Computed values

At the r²SCAN level, Al5Co3GeRu3 (Cmm2, orthorhombic) shows a volume of 12.4 Å³ per atom.
At the PBEsol level, Li2NaRh3Te6 (R-3, rhombohedral) shows a volume of 22.6 Å³ per atom.
At the SevenNet-l3i5 (machine-learned potential) level, YAg7O12 (Im-3) shows a volume of 12.7 Å³ per atom.
At the r²SCAN level, Ag2Al3Ni (P3m1, trigonal) shows a volume of 15.2 Å³ per atom.
At the HSEsol level, GeNi3Pd3Si5 (P4mm, tetragonal) shows a volume of 12.7 Å³ per atom.
At the HSE06 level, P2Ru2SSe (P-1, triclinic) (P-1 site ordering, fraction of unlike pairs = 64%) shows a volume of 15.3 Å³ per atom.
At the AM05 level, AuNaO2 (Cmcm, orthorhombic) shows a volume of 15.5 Å³ per atom.
According to PET-OMat-S (machine-learned potential), Mn2W7 (P-3m1, trigonal) has a volume of 15.1 Å³ per atom.
At the PET-OMat-S (machine-learned potential) level, Ga3In4P5Sb2 (R3m, rhombohedral) shows a volume of 21.6 Å³ per atom.
According to PBEsol, PtRu (Pm-3m, cubic) has a volume of 14.5 Å³ per atom.
According to PBEsol+D3, As2Cu2Ge (I-42d, tetragonal) has a volume of 18.0 Å³ per atom.
According to vdW-DF2, PdSe2 (P63/mmc) has a volume of 24.3 Å³ per atom. When PdSe2 (Pbca) is measured, the volume is 21.20 Å³/atom (diffraction).
At the PBEsol level, As4Cd2GeSn (Aem2, orthorhombic) shows a volume of 26.6 Å³ per atom.
At the MACE-MPA-0 (machine-learned potential) level, SrSnO3 (Imma) (+2.4% uniaxial strain along [010]) shows a volume of 13.9 Å³ per atom. Experimentally, unstrained SrSnO3 (Pnma) has a volume of 13.13 Å³/atom (diffraction).
At the MACE-MPA-0+D3(BJ) (machine-learned potential) level, wurtzite CdSe (+2.4% uniaxial strain parallel to [1-100]) shows a volume of 29.1 Å³ per atom. When unstrained CdSe (P63mc) is measured, the volume is 28.05 Å³/atom (diffraction).
According to rVV10, C16H12N8S2 (P-1, triclinic) has a volume of 10.2 Å³ per atom. Experiment gives it a volume of 10.72 Å³/atom (153 K, diffraction).
At the vdW-DF2 level, KNbO3 (Amm2, orthorhombic) (at p = 2.5 GPa) shows a volume of 13.7 Å³ per atom. In the lab, KNbO3 (Amm2) at ambient pressure shows a volume of 12.94 Å³/atom (diffraction).
According to PBEsol, Sc2FeAlC (P4/mmm) (at 12 GPa) has a volume of 13.6 Å³ per atom.
According to HSE06, MgCd2HgTe4 (P3m1) has a volume of 35.0 Å³ per atom.
At the PET-MAD-S 1.6 (machine-learned potential) level, AgCd4Cu3Hf4Mg4 (P-43m, cubic) shows a volume of 18.3 Å³ per atom.
According to r2SCAN+rVV10, Sn2SiSSe5 (P3m1) has a volume of 24.2 Å³ per atom.
At the MACE-MPA-0 (machine-learned potential) level, Co2LiSbSe4 (I-42m, tetragonal) shows a volume of 23.3 Å³ per atom.
According to LDA, β-As2Te3 (R-3m, rhombohedral) (+1.6% uniaxial strain parallel to [0001]) has a volume of 27.4 Å³ per atom. As measured, unstrained As2Te3 (C2/m) has a volume of 28.45 Å³/atom (diffraction).
At the PBEsol level, CdCu2Se2SiTe2 (Fmm2, orthorhombic) shows a volume of 24.6 Å³ per atom.
According to PBEsol, BFeNi2 (Pnma, orthorhombic) has a volume of 9.3 Å³ per atom.
According to r²SCAN, Bi2GaIn3P2 (Amm2, orthorhombic) has a volume of 30.1 Å³ per atom.
At the HSE06 level, C8CoFeLa6 (P-1, triclinic) shows a volume of 16.9 Å³ per atom.
According to PBEsol, L12 Fe3Ge (biaxial ε∥ = +2%, (001) plane) has a volume of 11.6 Å³ per atom. Measurements on unstrained Fe3Ge (P63/mmc) find a volume of 12.21 Å³/atom (diffraction).
At the GAM level, chalcopyrite MgP2Si shows a volume of 20.7 Å³ per atom. Experiment gives it a volume of 20.65 Å³/atom (diffraction).
At the PBEsol level, Ge2Pt3SiTi3 (Imm2, orthorhombic) (biaxial ε∥ = -0.8%, (001) plane) shows a volume of 16.9 Å³ per atom.
At the PBEsol level, Ag2Cu3CoSn2 (Pm) shows a volume of 15.0 Å³ per atom.
According to HSE06, NiSiSm (I4_1md, tetragonal) has a volume of 18.9 Å³ per atom.